Calculated properties

lanthanum zinc titanate (La2ZnTiO6) (R-3) by DFT-PBEsol => theoretical minimum direct band gap 3.040 eV; vs measured: La2ZnTiO6 (P21/c): band gap = 3.9 eV (powder, diffuse reflectance)
MgGeN2 (P3m1) by DFT-PBEsol (remark: without LO-TO splitting) => highest optical phonon frequency at Γ 817 cm^-1
CsHTe (P21/m) by r2SCAN+D3(BJ)-ATM => E_f -0.68 eV/atom
Au3Ag2 (C2/m), at 2 GPa by MACE-MPA-0 (machine-learned potential) (remark: without LO-TO splitting) => highest optical phonon frequency at Γ 142 cm^-1